First-principles data

crystal & space group & system & method & remark & result & measured \\
\hline
NaCl-type silver monoiodide & - & +1.6% biaxial strain in (001), no Poisson relaxation & GFN1-xTB (tight binding) & - & E$_{strained}$ − E$_{unstrained}$ 6.040 meV/atom; average in-plane normal stress (+ tensile, − compressive) 2.003 GPa & - \\
rock-salt germanium(II) selenide & - & - & DFT-PBE & - & B$_{0}$ 58 GPa & GeSe (Pnma): bulk modulus 37.9 GPa \\
trigonal ordered Mg$_{0.25}$Cd$_{0.25}$Zn$_{0.5}$S & P3m1 & - & MACE-MPA-0 (machine-learned potential) & - & mean atomic volume 22 Å^3/atom & - \\
trigonal ordered MoS$_{1.5}$Se$_{0.5}$ & P3m1 & biaxial ε$_{∥}$ = +1.5%, (0001) plane & GW (G₀W₀@LDA) & doubtful & computed E$_{g}$ 1.9 eV & MoS1.5Se0.5 (alloy, P63/mmc): optical gap 1.79 eV (1 layer, photoluminescence) \\
rhombohedral SnFe$_{2}$BaO$_{6}$ & R3 & keeping the BaFe$_{2}$TiO$_{6}$ lattice & DFT-PBEsol & - & magnetic moment 0.0 μ_B/atom & - \\
LiMg2Zn & Fm-3m & - & DFT-PBE & - & density of states within about 0.2 eV of the Fermi energy 0.258 states/eV per atom; Fermi velocity averaged over the Fermi surface 10.92 10⁵ m/s; G$_{VRH}$ 31.26 GPa; isotropic Young's modulus in the Voigt–Reuss–Hill (VRH) scheme 74.77 GPa; elastic stiffness constant C$_{11}$ 62.19 GPa; elastic stiffness constant C$_{12}$ 30.35 GPa & - \\
tetragonal NaInO & P4/mmm & - & DFT (LDA) & - & mean atomic volume 16 Å^3/atom & - \\
2H-aluminum monophosphide & - & - & revPBE & - & computed E$_{g}$ 2.0 eV & AlP (F-43m): band gap 2.49 eV \\
tetragonal ordered Ba$_{0.5}$Sr$_{0.5}$TiO$_{3}$ & P4/mmm & - & AM05 & doubtful: it includes the strain energy of another functional's geometry & heat of formation -3.2 eV per atom & - \\
hexagonal Pd$_{3}$Ti$_{3}$GeSi$_{2}$ & P$\bar{6}$2m & - & AM05 & - & heat of formation -0.8 eV per atom & - \\
L12 PtNi$_{3}$ & Pm$\bar{3}$m & - & DFT-PBE & - & elastic stiffness constant C$_{44}$ 123.2 GPa; largest on-site spin moment 0.763 μ_B & - \\
Ca2ZrSnO6 & P4/mmm & - & revPBE & - & computed minimum vertical band gap 2.978 eV & - \\
rhombohedral ordered HgS$_{0.6}$Se$_{0.4}$ & R3m & biaxial ε$_{∥}$ = +1%, (0001) plane & PW91 & - & mean atomic volume 29 Å^3/atom & - \\
rhombohedral ZrIn$_{2}$PbO$_{6}$ & R32 & 3 GPa & DFT-r2SCAN & - & cell length a 5.770 Å; lattice constant c 13.83 Å; theoretical density 7.796 g/cm3; mean nearest-neighbor separation 2.084 Å; shortest Pb–neighbor distance in the first coordination shell 2.367 Å; longest Pb bond length in the first coordination shell 2.367 Å & - \\
orthorhombic In$_{2}$LuN$_{3}$ & Immm & - & MACE-MPA-0 (machine-learned potential) & - & B$_{0}$ 167 GPa & - \\
w-boron nitride & P6$_{3}$mc & +3% strain along the [0001] axis, no transverse cell relaxation & DFT-PBEsol & - & static dielectric constant 7 & unstrained BN (cubic): static permittivity 7.1 (polycrystal, 298 K, hot-pressed compact of crystallites, infrared reflectivity oscillator analysis) \\
orthorhombic TiHfPbSrO$_{6}$ & Pmmm & biaxial ε$_{∥}$ = +1.5%, (001) plane & DFT-PBEsol & - & longest Ti bond length in the first coordination shell 2.046 Å; ε$_{zz}$ (z normal to the (001) plane) -1.080 % & - \\
Fe2PtNi & P4mm & +2% uniaxial strain along [001] & MACE-MPA-0 (machine-learned potential) & - & E$_{strained}$ − E$_{unstrained}$ 3.262 meV/atom; uniaxial stress σ (positive in tension) 4.078 GPa & - \\
tetragonal scandium orthoniobate (ScNbO$_{4}$) & P$\bar{4}$m2 & 3 GPa & GW (G₀W₀@PBE) & - & computed minimum vertical band gap 3.357 eV & ScNbO4 (P2/c): optical gap 4.8 eV (from a fit with excitons, not a Tauc plot, at room temperature, by diffuse reflectance, on a powder) \\
monoclinic ordered Ta$_{0.5}$Nb$_{0.5}$AsO$_{5}$ & Pm & - & DFT-r2SCAN & - & heat of formation -1.9 eV per atom & - \\
VHfS$_{4}$ & - & 2D sheet, uniaxial ΔL/L$_{0}$ = +0.8% along the in-plane direction orthogonal to a shortest lattice vector & DFT-PBEsol & - & density of states within about 0.2 eV of the Fermi energy 0.461 states/eV per atom; spin polarisation near the Fermi level 79.80 %; largest on-site spin moment 0.982 μ_B; E$_{strained}$ − E$_{unstrained}$ 0.417 meV/atom; σ$_{2D}$ (uniaxial, tensile positive) 0.586 N/m & - \\
cubic ordered GaAs$_{0.75}$P$_{0.25}$ & P$\bar{4}$3m & - & PET-OMat-S+D3(BJ) (machine-learned potential) & without LO-TO splitting & maximum zone-center phonon frequency (no LO-TO splitting) 336 cm⁻¹ & - \\
orthorhombic CoPtSi$_{2}$ & Pmc2$_{1}$ & - & DFT-r2SCAN & - & computed E$_{g}$ 0.0 eV & - \\
orthorhombic CrZr$_{2}$Si$_{6}$ & C222 & - & DFT-PBE & - & heat of formation -0.4 eV per atom & - \\